{"formula": "orthorhombic BaSi₂", "sg": "Pnma, No. 62", "case": "+1% uniaxial strain parallel to [001]", "experimental value": "BaSi2 (orthorhombic, Pnma): highest zone-centre phonon = 486 cm⁻¹ (film, Raman microscopy)", "xc": "r2SCAN meta-GGA", "remark": "without LO-TO splitting", "top optical phonon [cm⁻¹]": 505}
{"formula": "PbPd₂Mn", "sg": "Fm3̄m, No. 225", "xc": "optPBE-vdW", "remark": "without LO-TO splitting", "top optical phonon [cm⁻¹]": 143}
{"formula": "Al₃ScN₄", "sg": "R3m, No. 160", "case": "biaxially strained by +1.5% in the (0001) plane", "xc": "r2SCAN meta-GGA", "remark": "without LO-TO splitting", "top optical phonon [cm⁻¹]": 819}
{"formula": "Mg2LaZn2", "sg": "I4/mmm", "case": "-2% biaxial strain in the (110) plane", "xc": "SevenNet-l3i5 (machine-learned potential)", "remark": "without LO-TO splitting", "top optical phonon [cm⁻¹]": 253}